Simulation summary

| crystal | space group | experiment | theory | result |
|---|---|---|---|---|
| Zr$_{4}$CoAu | P4/mcc | - | r²SCAN | absorption cross section per unit volume of a small sphere in water from 400 to 700 nm 16 μm²/μm³; absorption cross section per unit volume of a small sphere in water from 700 to 1350 nm 4.0 μm²/μm³ |
| mercury(II) sulfide (HgS) | Pm-3n | HgS (F-43m): volume 25.05 Å³/atom (diffraction) | r2SCAN+rVV10 | cell volume per atom 31.9 Å³/atom |
| Sr$_{3}$Pd$_{2}$O$_{5}$ | Immm | - | r²SCAN | 4d-projected local density of states at the Fermi level per eV per strontium atom 0.003; 4d-projected local density of states at the Fermi level per eV per palladium atom 0.15; 2p-projected local density of states at the Fermi level per eV per oxygen atom 0.050 |
| Ag$_{2}$Al$_{3}$ | P-1 | - | r²SCAN | absorption cross section per unit volume of a small sphere in water from 400 to 700 nm 9.8 μm²/μm³; absorption cross section per unit volume of a small sphere in water from 700 to 1350 nm 1.7 μm²/μm³ |
| Rb2NpI2Cl4 | I4/mmm | - | r2SCAN+U | total magnetic moment per atom 0.00 μB/atom |
| C$_{4}$H$_{6}$N$_{4}$O$_{4}$ | P-1 | - | r2SCAN with spin–orbit coupling | spin splitting ΔE$_{VB}$ 0.00 meV; valence-band spin-splitting constant 0.00 eV Å; CB spin splitting 0.00 meV; conduction-band spin-splitting coefficient α 0.00 eV Å |
| ThHfN$_{2}$Te | P2$_{1}$/m | - | r²SCAN | convex hull distance ΔE$_{hull}$ 14 meV/atom; E$_{coh}$ per atom 6.68 eV atom⁻¹; density ρ 8.81 g/cc; ΔH$_{f}$ (incl. SOC) -1.845 eV atom⁻¹ |
| Sr8AgSn2 | C2/m | - | r²SCAN | total magnetic moment per atom 0.13 μB/atom |
| Mn$_{5}$VCl$_{12}$ | C2/m | - | HSE06 | theoretical bandgap energy 3.60 eV |
| Fe$_{3}$Au$_{2}$ | I4/mmm | - | r²SCAN | ⟨q$_{Bader}$⟩(Fe) 0.29 e; ⟨q$_{Bader}$⟩(Au) -0.43 e |
| Sr2MgSnO5 | Cmc21 | - | r²SCAN | Sn 5s orbital occupancy per atom 0.7; DOS-weighted average of E − E$_{VBM}$ over occupied Sn 5s states -6.03 eV; Sn 5p orbital occupancy per atom 0.9; DOS-weighted average of E − E$_{VBM}$ over occupied Sn 5p states -3.45 eV; O 2p orbital occupancy per atom 5.3; DOS-weighted average of E − E$_{VBM}$ over occupied O 2p states -1.54 eV |
| KLiPuBr$_{5}$ | C2/c | - | r2SCAN+U | abs(C$_{Q}$) for Li 0.023 MHz; highest-frequency Li NQR line 0.012 MHz |
| MnCu$_{5}$In$_{2}$ | P4/mmm | - | r²SCAN | theoretical bandgap energy 0.00 eV |
| Mg$_{4}$Pt$_{5}$Ga | P4/mmm | - | r²SCAN | nearest-neighbour Pt–Ga distance 2.63 angstrom; nearest-neighbour Mg–Pt distance 2.73 angstrom |
| LaRh$_{2}$IrB | P4/mmm | - | r²SCAN | absorption cross section per unit volume of a small sphere in water from 400 to 700 nm 12 μm²/μm³; absorption cross section per unit volume of a small sphere in water from 700 to 1350 nm 3.8 μm²/μm³ |
| Sc$_{5}$SbTe$_{5}$ | C2/m | - | r2SCAN+rVV10 | 11 component of the elastic stiffness tensor in Voigt notation 114 GPa; 12 component of the elastic stiffness tensor in Voigt notation 18.3 GPa; 13 component of the elastic stiffness tensor in Voigt notation 35.3 GPa; 22 component of the elastic stiffness tensor in Voigt notation 149 GPa; 23 component of the elastic stiffness tensor in Voigt notation 18.8 GPa; 33 component of the elastic stiffness tensor in Voigt notation 115 GPa |